Simulation summary

Ga2As2Se3Te3 (P2/m)
functional: r²SCAN
lattice constant a: 6.738 Å
lattice constant b: 3.910 Å
lattice constant c: 10.09 Å
density: 5.814 g/cm³
mean distance to the nearest neighbour: 2.667 Å
β of the conventional cell: 102.5 °

CuAl2O4 (Fd-3m), -1% uniaxial strain along [111]
functional: GGA-PBEsol
lattice constant a: 8.075 Å
density: 4.581 g/cm³
mean distance to the nearest neighbour: 1.914 Å
shortest distance from O to its first shell of neighbours: 1.907 Å
longest distance from O to its first shell of neighbours: 1.948 Å
mean transverse strain: 0.327 %
experiment: unstrained CuAl2O4 (H1_1 (spinel type), Fd-3m): a = 8.09 Å (diffraction); unstrained CuAl2O4 (spinel, Fd-3m): density 4.625 g/cm³ (X-ray density)

monoclinic C6H5NO3 (P21/m)
functional: HSE06+D3
lattice constant a: 6.795 Å
lattice constant b: 6.077 Å
lattice constant c: 7.780 Å
density: 1.560 g/cm³
mean distance to the nearest neighbour: 1.144 Å
β of the conventional cell: 112.8 °

tetragonal ZrNbNi2Si4 (P4mm)
functional: r²SCAN
lattice constant a: 3.602 Å
lattice constant c: 8.910 Å
density: 5.945 g/cm³
mean distance to the nearest neighbour: 2.455 Å

zinc-blende SiC, +2% biaxial strain in the (111) plane
functional: GGA-PBEsol
lattice constant a: 4.408 Å
density: 3.110 g/cm³
mean distance to the nearest neighbour: 1.890 Å
shortest distance from C to its first shell of neighbours: 1.890 Å
longest distance from C to its first shell of neighbours: 1.915 Å
strain normal to the (111) plane: -0.416 %
experiment: unstrained SiC (3C, F-43m): density 3.2 g/cm³ (300 K); unstrained SiC (β (cubic), F-43m): a = 4.36 Å

orthorhombic URe2 (Cmcm), +3% biaxial strain in the (001) plane
functional: r²SCAN
lattice constant a: 6.016 Å
lattice constant b: 9.166 Å
lattice constant c: 7.975 Å
density: 18.44 g/cm³
mean distance to the nearest neighbour: 2.606 Å
shortest distance from U to its first shell of neighbours: 2.634 Å
experiment: URe2 (Cmcm): a = 5.6, b = 9.18, c = 8.46 Å (diffraction, on the paper's own axes)

hexagonal Zr4GeCdC2 (P-6m2)
functional: r²SCAN
lattice constant a: 3.342 Å
lattice constant c: 14.47 Å
density: 6.812 g/cm³
mean distance to the nearest neighbour: 2.488 Å

monoclinic CaO4 (P2/m)
functional: r²SCAN+D3(BJ)
lattice constant a: 3.228 Å
lattice constant b: 3.219 Å
density: 2.771 g/cm³
mean distance to the nearest neighbour: 1.573 Å
β of the conventional cell: 97.23 °